Q: What does PBEsol give for Ni3Ir in #25?
A: The DOS near E_F (about ±0.2 eV) is 1.715 states/eV per atom, the ⟨v_F⟩ is 1.831 10⁵ m/s, the spin polarization P close to the Fermi level is -40.15 % and the highest spin moment of any atom is 0.728 Bohr magnetons.

Task: estimate the PBEsol result for fct CoPt (spins antiparallel between neighbouring (100) planes).
Answer: volume 12.8 Å3/atom
In experiments on CoPt (P4/mmm), the volume is 13.34 Å³/atom (diffraction).